monoclinic LiAg₃I₄ (lithium silver iodide) [C2/m, no. 12]
functional: PW91
hole mass (harmonic mean over directions): 0.538 m_e

rhombohedral AlGaPSb [R3m, no. 160], (0001) in-plane biaxial strain of -2.25%, no out-of-plane cell relaxation
functional: MACE-MPA-0 (machine-learned potential)
energy relative to the unstrained cell: 11.88 meV/atom
mean in-plane stress, positive in tension: -3.522 GPa

trigonal AlAs₂Ga₂InN₂ [P3m1, no. 156]
functional: r2SCAN+rVV10
remark: doubtful: it includes the strain energy of another functional's geometry
energy of formation: -0.13 eV per atom

hexagonal K₃FeCo₂F₉ (potassium iron cobalt fluoride) [P6₃/mmc, no. 194]
functional: PBE+U
calculated gap between filled and empty bands at the mesh's k-points, which can be wider than the band gap (0 if under 0.1 eV): 2.45 eV

monoclinic GaAlS₃ (gallium aluminum sulfide) [Cc, no. 9], +1.5% equibiaxial strain in (001)
functional: GGA-PBEsol
mean electron mass: 0.31 electron masses

monoclinic GeNi₂Pt₂Si₃ [Pm, no. 6]
functional: GGA-PBEsol
density of states within about 0.2 eV of the Fermi level: 0.253 states/eV per atom

hexagonal PbZnSe₂ (lead zinc selenide) [P6̄m2, no. 187]
functional: rev-vdW-DF2
energy of formation: -0.37 eV per atom

cubic Laves phase V₂Zr
functional: SCAN
density of states within about 0.2 eV of the Fermi level: 1.809 states/eV per atom

antiperovskite Sr3SnO [Pm-3m], -3% uniaxial strain along [110], other dimensions held
functional: GGA-PBE
lowest optical phonon at the zone centre (negative if imaginary): 75.74 cm⁻¹

monoclinic Ti₂CrN₃ (titanium chromium nitride) [C2/m, no. 12], +4.5% [010]/[001] shear strain
functional: r²SCAN
net moment: 0.25 μB per atom

HfZr₂Se₆ (hafnium zirconium selenide), freestanding sheet
functional: HSE
calculated band gap: 1.10 eV

BiGeSbTe₄, freestanding sheet
functional: GGA-PBEsol
calculated band gap: 0.38 eV

zincblende indium(III) arsenide
functional: GGA-PBEsol
volume: 28.2 Å³ per atom
measured: volume 27.79 Å³/atom (diffraction)

monoclinic GeSi₂ [Cm, no. 8], -0.75% uniaxial deformation along [001]
functional: GFN1-xTB (tight binding)
calculated band gap: 0.30 eV

rhombohedral Al₃GaSe₆ (aluminum gallium selenide) [R3, no. 146]
functional: PBE0@PBE
calculated band gap: 2.13 eV

trigonal HfMoN₂ (hafnium molybdenum nitride) [P3̄m1, no. 164]
functional: PET-OMat-S (machine-learned potential)
elastic constant C44: 191.2 GPa
Poisson's ratio (Hill average): 0.262
longitudinal speed of sound in a polycrystal: 6.496 km/s
transverse speed of sound in a polycrystal: 3.690 km/s
elastic Debye temperature: 548.5 K